## Li2Cu (P4/mmm), on the lattice of Ag2Cu
DFT-HSE06 results
DOS within ~0.2 eV of EF: 0.319 states/eV per atom

## Ba5N2S2 (C2/m)
DFT-HSE06 results
formation energy: -1.17 eV atom⁻¹

## Ga₃Pt₂Sr (P6/mmm, No. 191)
DFT-HSE06 results
calculated E_gap: 0.00 eV

## GeHf (P6₃/mmc, No. 194), initial structure: wurtzite
DFT-PBEsol results
calculated E_gap: 0.00 eV
measured: GeHf (Pnma): band gap = 0 eV (metallic, no gap)